[r²SCAN+rVV10] Ba3Si2B6O16 [P-1, no. 2]: density = 4.29 g/cm³, energy above competing phases = -18 meV/atom, cohesive energy = 6.71 eV/atom
[DFT (r2SCAN)] NaAs [P212121, no. 19]: net magnetic moment = 0.00 μB per atom
[DFT (r2SCAN)] Rh2LaP2 [P4/nmm, no. 129]: net magnetic moment = 0.00 μB per atom
[hybrid DFT (HSE06)] M-fergusonite TaDyO4: density = 9.24 g/cm³, energy above competing phases = 6 meV/atom
[DFT (r2SCAN)] HfTe [P4/nmm, no. 129]: net magnetic moment = 0.00 μB per atom
[r²SCAN, quasi-harmonic to first order] zircon-type NbBO4: mean linear thermal expansion at 300 K by r2SCAN = 3.3 10⁻⁶/K, mean linear thermal expansion from 300 to 1000 K by r2SCAN = 4.9 10⁻⁶/K, mean Grüneisen parameter at 300 K by r2SCAN = 0.94, thermal pressure coefficient at 300 K by r2SCAN = 2.63 MPa/K
[DFT (r2SCAN)] hexagonal perovskite Ru2MgBa3O9: volume = 13.6 Å³ per atom
[DFT (r2SCAN)] Ni3ZrGe2 [Pnma, no. 62]: computed band gap = 0.00 eV
[r²SCAN+U with the gap of HSE06, with independent particles] Mn2TiO4 [P4322]: film's extinction coefficient k at 365 nm = 0.30, film's refractive index n at 365 nm = 2.56
[r²SCAN+rVV10] NiLaCl [P-3m1, no. 164], temperature: 300: mean lattice thermal conductivity with one isotope of each element at 300 K by the Boltzmann equation in r2SCAN = 3.06 W/(m K), share of the heat-carrying phonons' scattering that is by four-phonon collisions at 300 K by the Boltzmann equation in r2SCAN = 5.0 %, free path beyond which half of the heat is carried at 300 K by the Boltzmann equation in r2SCAN = 18.1 nm
[DFT (r2SCAN)] In6YLa(111) [P4/mmm, no. 123]: work function = 3.67 eV
[r²SCANh] WBa2O5 [Pnma, no. 62]: volume = 15.3 Å³ per atom
[DFT (r2SCAN)] Ga5Ni3Dy2 [Ibam, no. 72]: formation energy = -0.66 eV per atom
[DFT (r2SCAN)] FeCa2O4 [Cmce, no. 64]: density = 4.04 g/cm³, energy above competing phases = -5 meV/atom, cohesive energy = 5.44 eV/atom, states at Fermi level = 0.12 per eV per atom
[Boltzmann equation in r²SCAN] PdMn3S6 [C2/m, no. 12], temperature: 300 (remark: without scattering by electrons or spins): mean lattice thermal conductivity at 300 K by the Boltzmann equation in r2SCAN = 1.63 W/(m K), lattice thermal conductivity in its worst direction at 300 K by the Boltzmann equation in r2SCAN = 1.21 W/(m K), ratio of the best direction's lattice thermal conductivity to the worst's at 300 K by the Boltzmann equation in r2SCAN = 1.91
[r²SCAN+rVV10] Cu2Ni5Sb [I4/mmm, no. 139]: shear modulus = 75 GPa, Young's modulus = 201 GPa
[an independent-particle absorption spectrum (r²SCAN, shifted to HSE06's gap)] TaLi8O6 [P-1, no. 2]: computed height of the onset of absorption above the band gap = 0.27 eV, birefringence at 589 nm = 0.194, refractive index at 589 nm = 2.00
[DFT (r2SCAN)] NaS2 [I-42d, no. 122]: lattice thermal conductivity along a at 300 K by the Boltzmann equation in r2SCAN = 0.69 W/(m K), lattice thermal conductivity along b at 300 K by the Boltzmann equation in r2SCAN = 0.69 W/(m K), lattice thermal conductivity along c at 300 K by the Boltzmann equation in r2SCAN = 0.53 W/(m K), free path beyond which half of the heat is carried at 300 K by the Boltzmann equation in r2SCAN = 9.7 nm, mean lattice thermal conductivity with one isotope of each element at 300 K by the Boltzmann equation in r2SCAN = 0.63 W/(m K), share of the heat-carrying phonons' scattering that is by four-phonon collisions at 300 K by the Boltzmann equation in r2SCAN = 18.0 %
[DFT (r2SCAN)] ZnNi3 [Pm-3m, no. 221]: largest atomic moment = 0.54 μB, magnetisation = 0.39 T, size of the spin polarisation at Fermi level = 57 %, lead of parallel spins over the best other order = 49 meV per magnetic atom
[DFT (r2SCAN)] Sc5As2(20-1) [C2/c, no. 15]: work function = 3.39 eV
[DFT (r2SCAN)] Ir6La4O19 [I23, no. 197]: density = 8.98 g/cm³, energy above competing phases = 19 meV/atom, cohesive energy = 5.78 eV/atom
[Meep, on r²SCAN with the gap of HSE06] Sc2Te3O9 [P21/c, no. 14]: efficiency of a flat lens's zone at 365 nm = 66.5 %
[revTPSS] CuAu-I-type PtMn: volume = 14.1 Å³ per atom [observed: volume = 13.79 Å³/atom (diffraction)]
[Boltzmann equation in r²SCAN] K2SO3 [P-3m1, no. 164]: mean width of the phonons, as a share of their frequency, at 300 K by the Boltzmann equation in r2SCAN = 51.69 %